First-principles data

With PBEsol, we obtain for Ni$_2$Pd (No. 164) an electronic density of states near the Fermi level (within about 0.4 eV) of 1.491 states/eV per atom, an electron spin polarization in an energy window around E$_F$ of -63.67 % and a largest atomic spin magnetic moment of 0.736 Bohr magnetons.
Calculations on AlAuZn (No. 129) (3 + 3 superlattice) with LDA yield an electronic density of states near the Fermi level (within about 0.4 eV) of 0.336 states/eV per atom.
Calculations on Mo$_2$Nb$_3$TaTi (No. 160) (1 + 1 superlattice) with WC yield an electronic density of states near the Fermi level (within about 0.4 eV) of 1.094 states/eV per atom.
With PBEsol, we obtain for PrNi2In (Pmma) an electronic density of states near the Fermi level (within about 0.4 eV) of 2.315 states/eV per atom, an electron spin polarization in an energy window around E$_F$ of 75.10 % and a largest atomic spin magnetic moment of 1.851 Bohr magnetons.
With LDA, we obtain for LiRuNiGa (F-43m) an electronic density of states near the Fermi level (within about 0.4 eV) of 0.984 states/eV per atom.
Calculations on Cr3Si-type Nb$_3$Si with r2SCAN yield an electronic density of states near the Fermi level (within about 0.4 eV) of 1.045 states/eV per atom.
With r²SCAN+rVV10, we obtain for LiNaS$_4$Ti$_2$ (No. 11) (2 + 2 superlattice) an electronic density of states near the Fermi level (within about 0.4 eV) of 0.477 states/eV per atom.
Calculations on NbMoAs2 (Imm2) (1 + 1 superlattice) with HSE06 yield an electronic density of states near the Fermi level (within about 0.4 eV) of 0.320 states/eV per atom, an arithmetic mean of the Voigt and Reuss shear moduli of 113.6 GPa, a Hill Young's modulus E$_H$ of 286.0 GPa, a Γ-point frequency of the computational cell's topmost phonon branch of 306.4 cm^-1, a ν$_{VRH}$ of 0.259 and an isotropic aggregate V$_P$ of 6.396 km/s.
With HLE17, we obtain for Sc$_2$SeTe (No. 160) an electronic density of states near the Fermi level (within about 0.4 eV) of 0.666 states/eV per atom.
Calculations on Ag$_4$BaCaGe$_4$ (No. 123) (1 + 1 superlattice) with r2SCAN yield an electronic density of states near the Fermi level (within about 0.4 eV) of 0.327 states/eV per atom.
With HSE12s, we obtain for SeTi (No. 187) an electronic density of states near the Fermi level (within about 0.4 eV) of 0.180 states/eV per atom.
Calculations on Ba$_2$Ga$_6$GeSi (No. 39) (2 + 2 superlattice) with PBEsol (remark: doubtful) yield an electronic density of states near the Fermi level (within about 0.4 eV) of 0.317 states/eV per atom.
Calculations on Rh10SnPb (Cmmm) (2 + 2 superlattice) with r2SCAN yield an electronic density of states near the Fermi level (within about 0.4 eV) of 1.183 states/eV per atom.
With LDA, we obtain for Ta4ReWCr2 (Pmm2) an electronic density of states near the Fermi level (within about 0.4 eV) of 0.738 states/eV per atom.
Calculations on Mo2C (P-3m1) with OFR2 yield an electronic density of states near the Fermi level (within about 0.4 eV) of 0.528 states/eV per atom.
With LDA, we obtain for Al$_2$GeMn (No. 194) an electronic density of states near the Fermi level (within about 0.4 eV) of 0.530 states/eV per atom.
Calculations on N$_2$TaY (No. 194) with PBEsol yield an electronic density of states near the Fermi level (within about 0.4 eV) of 0.058 states/eV per atom.
With PBEsol, we obtain for CCr$_2$N (No. 12) (2 + 2 superlattice) an electronic density of states near the Fermi level (within about 0.4 eV) of 0.515 states/eV per atom.
With TASK, we obtain for Ni$_3$Pt (No. 194) an electronic density of states near the Fermi level (within about 0.4 eV) of 1.391 states/eV per atom, an electron spin polarization in an energy window around E$_F$ of -80.71 % and a largest atomic spin magnetic moment of 0.887 Bohr magnetons.
With vdW-DF-cx, we obtain for AlBBi$_4$In$_4$P$_2$ (No. 21) (1 + 1 superlattice) an electronic density of states near the Fermi level (within about 0.4 eV) of 0.126 states/eV per atom.
Calculations on tetragonal AsGe with PBEsol yield an electronic density of states near the Fermi level (within about 0.4 eV) of 0.266 states/eV per atom.
With r²SCAN+SOC, we obtain for Al$_2$MgY$_3$ (No. 123) an electronic density of states near the Fermi level (within about 0.4 eV) of 0.531 states/eV per atom.
Calculations on PdCuSe4 (P2/m) with HSEsol yield an electronic density of states near the Fermi level (within about 0.4 eV) of 0.328 states/eV per atom.
With AM05, we obtain for HfInN$_2$ (No. 129) (2 + 2 superlattice) an electronic density of states near the Fermi level (within about 0.4 eV) of 0.183 states/eV per atom.
With r²SCAN-L, we obtain for Cd$_2$Ni$_2$Pt$_2$TiZr (No. 115) (1 + 1 superlattice) an electronic density of states near the Fermi level (within about 0.4 eV) of 0.712 states/eV per atom.
With WC, we obtain for V2Ru3Ir3 (R-3m) (1 + 1 superlattice) an electronic density of states near the Fermi level (within about 0.4 eV) of 0.843 states/eV per atom.
Calculations on Ti2Pb (Cmcm) with LDA yield an electronic density of states near the Fermi level (within about 0.4 eV) of 1.181 states/eV per atom.
Calculations on CGaTiZr (No. 6) (1 + 1 superlattice) with PBEsol yield an electronic density of states near the Fermi level (within about 0.4 eV) of 0.466 states/eV per atom.
With SCAN, we obtain for AgBi$_2$Cu$_2$In (No. 115) an electronic density of states near the Fermi level (within about 0.4 eV) of 0.356 states/eV per atom.
With r2SCAN, we obtain for CoPd$_6$Zn (No. 164) (2 + 2 superlattice) an electronic density of states near the Fermi level (within about 0.4 eV) of 0.966 states/eV per atom, an electron spin polarization in an energy window around E$_F$ of -37.10 % and a largest atomic spin magnetic moment of 2.203 Bohr magnetons.
With PBEsol, we obtain for CCrMoN (No. 164) an electronic density of states near the Fermi level (within about 0.4 eV) of 0.399 states/eV per atom.
With LDA, we obtain for body-centered cubic Mo an electronic density of states near the Fermi level (within about 0.4 eV) of 0.670 states/eV per atom, an arithmetic mean of the Voigt and Reuss shear moduli of 131.1 GPa, a Hill Young's modulus E$_H$ of 341.7 GPa, a second-order elastic constant C$_{11}$ of 512.0 GPa, a second-order elastic constant C$_{12}$ of 179.0 GPa and a second-order elastic constant C$_{44}$ of 111.6 GPa. In experiments on it, the shear modulus is 125.1 GPa (ultrasonic interferometry), the Young's modulus is 343 GPa (bcc), the C11 is 440.8 GPa (single crystal, 298 K, adiabatic), the C12 is 172 GPa (bcc, single crystal, 300 K, adiabatic) and the C44 is 109 GPa (body-centered cubic, quoted earlier experiment).